DFT results

HgCd₅S₃TeSe₂ in Pm, no. 6 was studied in PBE (remark: doubtful: the gap is so narrow that the bands may be crossed or inverted), where its computed band gap equals 0.05 eV.
Cu2Hf3Zr in Cm was studied in r2SCAN, where its computed band gap equals 0.00 eV.
Within GW (G₀W₀@PBE), lithium gallium ditelluride (LiGaTe₂) in P-4m2, no. 115 is found to have a computed band gap of 1.55 eV. Experiment gives LiGaTe2 (chalcopyrite, I-42d) a band gap of 2.31 eV.
Within PBE, the (010) surface of Ag₂GeS₃ in Cmc2₁, no. 36 (10.4 Å film) is found to have a computed band gap of 0.96 eV. Experimentally, bulk Ag2GeS3 (Cmc21) has a band gap of 1.98 eV (optical absorption edge).